In7 P4 Sb3 (P1), neutral In on the P site (site 3 of 4), 28-atom host supercell by r²SCAN+SOC => calculated HOMO-LUMO energy gap ΔEHL 0.000 eV
Bi2 La6 Zn1 (P-62m), substitutional Al on the Zn site, 25% Al substitution by r2SCAN => mean density of states in a window of roughly ±0.4 eV centred on EF 1.204 states/eV per atom
C3 Mo2 Zr2 (P-1) by LDA => mean density of states in a window of roughly ±0.4 eV centred on EF 0.454 states/eV per atom
Ge1 Nb1 Ni1 (Pnma), (010) surface, 5.6 Å thick film by HSE06 => WF 4.7 eV
Al1 Ga2 P3 (Pm), substitutional Si on the Al site (site 1 of 2), 1 out of 4 by PBEsol => substitution energy E_sub 1.6 eV
V4AlSe8 (F-43m) by r2SCAN => length of lattice vector a 10.20 Å
In3AlP3As (Pmm2), neutral As vacancy, 32-atom cell by r²SCAN+D4 => calculated largest eigenvalue gap in the neighborhood of the Fermi level 0.254 eV, calculated HOMO-LUMO energy gap ΔEHL 0.000 eV
HfO2 (Pbcn), (001) surface, 10.4 Å film by HSEsol+SOC => calculated band gap 5.1 eV [experiment: bulk HfO2 (P21/c): band gap 5.9 eV]